Calculated properties

BaSrNiWO6 (space group F-43m); r²SCAN+U with the gap of HSE06, with independent particles; thin-film extinction coefficient (k) at λ = 248 nm: 0.38; refractive index n of the film at 248 nm: 3.09
Y2W2O7 (space group R3m); r²SCAN, for the best-conducting or the mean polarisation (remark: above a zero of ε1 at 1.12 eV that is too damped to count); first plasmon energy Ep (best-conducting or mean polarisation): 14.23 eV
In2TiO5 (space group Pnma); r²SCANh; total magnetic moment per atom: 0.00 μB per atom
Hf2NbIn (space group Cmcm), (010) surface plane; r²SCAN+rVV10; surface energy per unit area: 2.01 J/m^2
Ag2MgGeTe4 (space group I-4); r²SCAN+rVV10; computed min. direct gap: 0.63 eV
Ta2CN (space group P4/mmm); r2SCAN; mass density: 14.83 g/cm³; ΔE vs. competing phases: 178 meV atom⁻¹; cohesive energy Ec: 7.92 eV atom⁻¹; Fermi-level density of states: 0.36 per eV per atom
Ca2Cu(PO4)2 (space group C2/m); r²SCAN+U+rVV10; enthalpy of formation: -2.73 eV atom⁻¹
KN5 (space group Pnma); HSE06; computed band gap: 7.50 eV
Ti2Mn4Al3 (space group P-3m1); r²SCAN+DMFT at 600 K with a fixed double counting, paramagnetic, with an assumed rate for phonons; ρ(T = 600 K) calculated within DMFT: 203 μΩ·cm
Hf3Ti2Al3 (space group P63/mcm); r2SCAN; mean atomic volume: 18.7 Å3/atom
Pd4AuB (space group C2/c); anisotropic Eliashberg theory in r²SCAN; Tc within anisotropic Migdal-Eliashberg theory at the r2SCAN level: 0.0 K
ScHfSb (space group P4/nmm); r2SCAN; mass density: 8.37 g/cm³; ΔE vs. competing phases: 18 meV atom⁻¹; cohesive energy Ec: 5.07 eV atom⁻¹; Fermi-level density of states: 0.82 per eV per atom
BaTe3 (space group P-421m); r2SCAN; mass density: 5.96 g/cm³; ΔE vs. competing phases: 6 meV atom⁻¹; cohesive energy Ec: 3.28 eV atom⁻¹
BaV3O8 (space group P21/m); Boltzmann equation in r²SCAN+U; wave-like tunneling fraction of the lattice thermal conductivity at 300 K from the Boltzmann transport equation with r2SCAN+U: 46.41 %; mean phonon Γ/ω at 300 K (r2SCAN+U BTE): 7.37 %
SrGa2O(BO3)2 (space group R-3c); r2SCAN; mean atomic volume: 14.7 Å3/atom; vs expt.: SrGa2O(BO3)2 (Cmcm): volume = 11.67 Å³/atom (diffraction)
GdCu6O8Cl (space group Fm-3m); Boltzmann equation in r²SCAN+U; mean fractional phonon linewidth ⟨Γ/ω⟩ at T = 300 K from r²SCAN+U: 2.6 %